Simulation summary

We ran HSE on Sr2Mn2OSe2F2 (space group I4/mmm, tetragonal) and found that its lowest optical phonon at the zone centre (negative if imaginary) is 58.42 cm⁻¹.
When ordered CaAs0.25P2.75 (space group P1, triclinic) (-2% (100) biaxial strain) is calculated with r²SCAN (remark: without LO-TO splitting), the top optical phonon is 479 cm⁻¹.
When ordered Sn0.5Si0.375Ge0.125 (space group Cm, monoclinic) is calculated with HSE, the energy of formation is 0.11 eV per atom.
When 1T-SnSSe (uniaxial [11-20] strain of +1%) is calculated with r²SCAN+D3(BJ), the lattice constant a is 3.745 Å, the lattice constant c is 6.066 Å, the density is 5.146 g/cm³, the mean distance to the nearest neighbour is 2.621 Å, the shortest distance from Sn to its first shell of neighbours is 2.592 Å and the longest distance from Sn to its first shell of neighbours is 2.691 Å.
When CsKCd2OSe2 (space group Cm, monoclinic) is calculated with DD-PBE0, the calculated band gap is 2.90 eV.
We ran revTPSS on ZrAlC2 (zirconium aluminum carbide) (space group P4/mmm, tetragonal) and found that its calculated band gap is 0.00 eV.
When B2NP (space group P-4m2, tetragonal) (-1.2% (110) biaxial strain) is calculated with r²SCAN, the lattice constant a is 2.894 Å, the lattice constant c is 8.066 Å, the density is 3.275 g/cm³, the mean distance to the nearest neighbour is 1.740 Å, the shortest distance from B to its first shell of neighbours is 1.665 Å and the longest distance from B to its first shell of neighbours is 1.877 Å.
We ran r²SCAN on ordered InP0.375As0.5Sb0.125 (space group Pm, monoclinic) and found that its volume is 28.2 Å³ per atom.
When Fr2NbSeCl5 (space group I4mm) is calculated with r²SCAN+D3(BJ)-ATM, the energy of formation is -1.85 eV per atom.
In experiments on unstrained SiC (2H, P63mc), a = 3.08 Å (approximate value). In experiments on unstrained SiC (α (2H), P63mc), the density is 3.18 g/cm³ (single crystal, whiskers). We ran r²SCAN on wurtzite SiC (uniaxial [11-20] strain of +1%) and found that its lattice constant a is 3.078 Å, its lattice constant c is 5.044 Å, its density is 3.199 g/cm³, its mean distance to the nearest neighbour is 1.884 Å, its shortest distance from Si to its first shell of neighbours is 1.884 Å and its longest distance from Si to its first shell of neighbours is 1.898 Å.
We ran r²SCAN on intermetallic Al2Rh (space group C2/m, monoclinic) and found that its volume is 14.4 Å³ per atom.
When β-SeO2 (space group Pmc2_1, orthorhombic) (+1.6% biaxial (001) strain at constant perpendicular cell length) is calculated with evGW@r²SCAN, the calculated smallest direct gap is 6.491 eV.
When MgSb2O6 (P42/mnm) is measured, the volume is 10.97 Å³/atom (diffraction). We ran HISS+SOC on MgSb2O6 (space group C2/m, monoclinic) and found that its volume is 12.1 Å³ per atom.
When intermetallic Ba2SrMgAg2 (space group I4/mmm, tetragonal) is calculated with PET-MAD-S 1.6 (machine-learned potential), the bulk modulus is 26 GPa.
We ran SevenNet-0 (machine-learned potential) on Na2BiInSe4 (sodium bismuth indium selenide) (space group P2/m, monoclinic) and found that its volume is 26.4 Å³ per atom.
When KRbRuSe2Cl4 (space group I-4m2, tetragonal) is calculated with GGA-PBEsol, the energy of formation is -0.89 eV per atom.
We ran HSEsol on VCo3Ga2 (space group P4/mmm) and found that its volume is 11.1 Å³ per atom.
When In2S2Te (space group R3m, rhombohedral) is calculated with DFT-LDA, the volume is 23.8 Å³ per atom.
We ran LAK on Zr3S2Se4 (space group P-3m1, trigonal) (remark: doubtful: it includes the strain energy of another functional's geometry) and found that its energy of formation is -1.59 eV per atom.
We ran PET-OMat-S (machine-learned potential) on HfZr2Co3Zn3In3 (space group Imm2, orthorhombic) and found that its shear modulus (Hill average) is 39.28 GPa, its Young's modulus (Hill average) is 106.3 GPa, its highest zone-centre vibration of the computed cell is 221.1 cm⁻¹, its energy of mixing from ZrCoZnIn and HfCoZnIn in the F-43m structure is -0.202 meV/atom, its Poisson's ratio (Hill average) is 0.353 and its longitudinal speed of sound in a polycrystal is 4.372 km/s.
When ZrGeO4 (space group Cmmm, orthorhombic) (+1.6% biaxial (010) strain at constant perpendicular cell length) is calculated with rSCAN, the calculated smallest direct gap is 1.734 eV.
We ran GGA-PBEsol on EuVNiAs2 (europium vanadium nickel arsenide) (space group I-4m2, tetragonal) (remark: without LO-TO splitting) and found that its top optical phonon is 329 cm⁻¹.
We ran MACE-MPA-0 (machine-learned potential) on NbAgNi4 (space group F-43m) and found that its bulk modulus is 208 GPa.
We ran GGA-PBEsol on intermetallic YMo5 (space group P4/mmm, tetragonal) (same cell size and shape as ScMo5) and found that its resistivity from phonons at 300 K (in the basal plane) is 9.582 μΩ cm, its resistivity from phonons at 300 K (along c) is 19.96 μΩ cm, its electron-phonon coupling constant λ is 0.432 and its electrons' mean free path at 300 K is 7.722 nm.
When Si2CN4 (space group Aea2, orthorhombic) is calculated with r²SCAN, the lowest optical phonon at the zone centre (negative if imaginary) is 98.95 cm⁻¹.
When BiTlF6 (bismuth thallium fluoride) (space group R-3, rhombohedral) (+1.2% (10-10) biaxial strain) is calculated with HSE, the calculated smallest direct gap is 4.308 eV.
We ran HISS on ZnAl4Sb4S (space group R3m) (+1.12% shear strain between [0001] and [1-100]) and found that its calculated smallest direct gap is 1.373 eV, its energy relative to the unstrained cell is 0.319 meV/atom and its shear stress is 0.332 GPa.
We ran GGA-PBEsol on In2Ga3AlAs6 (indium gallium aluminum arsenide) (space group P3m1, trigonal) and found that its lowest optical phonon at the zone centre (negative if imaginary) is 31.54 cm⁻¹, its mean lattice thermal conductivity at 300 K is 14.33 W/(m K), its lattice thermal conductivity across the c axis at 300 K is 16.68 W/(m K) and its mean lattice thermal conductivity at 300 K with a single isotope of each element is 14.42 W/(m K).
When In3B4P4As3 (space group R3m, rhombohedral) is calculated with r²SCAN, the density is 4.851 g/cm³, the mean distance to the nearest neighbour is 2.179 Å, the lattice constant a is 3.427 Å, the lattice constant c is 74.33 Å and the mean distance from the B site to its 4 nearest neighbours is 2.065 Å.
When CaLaPt2As2 (calcium lanthanum platinum arsenide) (space group P-3m1, trigonal) is calculated with SevenNet-0 (machine-learned potential), the lowest optical phonon at the zone centre (negative if imaginary) is 45.55 cm⁻¹.
When 3C-GeC is calculated with OFR2 (remark: doubtful: it includes the strain energy of another functional's geometry), the energy of mixing from Ge and C in the Fd-3m structure is 307.3 meV/atom.
When LiCuSe (space group F-43m) is calculated with r²SCAN, the mean electron mass is 0.15 electron masses.